Computed values

orthorhombic zirconium titanate (space group Cmmm) / PBE (remark: without LO-TO splitting) / top zone-centre optical mode 761 cm⁻¹ [experiment: ZrTiO4 (zirconium titanate, Zr/Ti disordered, Pbcn): highest zone-centre phonon 790 cm⁻¹ (powder, Raman spectroscopy)]
SrLa2FeO6 (space group R-3) / LDA (remark: doubtful: it includes the strain energy of another functional's geometry) / heat of formation -2.95 eV atom⁻¹
orthorhombic SrPbTi2O6 (space group Pmm2), shear strain of +4.5% between the [001] and [100] directions / LDA / calculated direct band gap 2.272 eV
B2 ZnAg / r²SCAN / near-Fermi-level density of states (DOS, window half-width ≈ 0.2 eV) 0.233 states/eV per atom / avg. Fermi velocity vF 14.70 10⁵ m/s / Voigt–Reuss–Hill shear modulus 28.29 GPa / Young's modulus (Voigt–Reuss–Hill average) 78.10 GPa / elastic stiffness c11 118.3 GPa / elastic stiffness c12 104.0 GPa [experiment: C11 101.9 GPa (ultrasonic pulse-echo data of Matsuo 1980)]
orthorhombic CsCNTe (space group Pnma) / PBE+D3(BJ) / directional harmonic mean hole mass ⟨1/mh*⟩⁻¹ 1.603 m_0
SiO2 (space group P6222) / PBE / mean clamped-ion dielectric constant 2.358 [experiment: SiO2 (amorphous): electronic permittivity 2.25]
Mg3AsBi (space group Cmme) / PBE / near-Fermi-level density of states (DOS, window half-width ≈ 0.2 eV) 0.268 states/eV per atom
BaPbZr2O6 (space group Amm2) / PBEsol / softest optical mode frequency at q = 0 (negative if unstable) -40.52 cm⁻¹ / mean clamped-ion dielectric constant 5.504 / mean long-wavelength refractive index 2.346
rhombohedral HfWCSi (space group R3m), ε_[1-100] = +1%, uniaxial / MACE-MPA-0 (machine-learned potential) / strain-induced change in total energy 0.879 meV atom⁻¹ / uniaxial stress σ (positive in tension) 1.993 GPa
tetragonal Na3SeS2 (space group P4/mmm) / MACE-MPA-0 (machine-learned potential) / cell volume per atom 20.2 Å³ per atom
NiVO3 (space group Cmcm) / r²SCAN / heat of formation -2.02 eV atom⁻¹
trigonal GeSi5 (space group P3m1), +0.75% (0001) biaxial strain / LDA (VWN) / calculated band gap 0.43 eV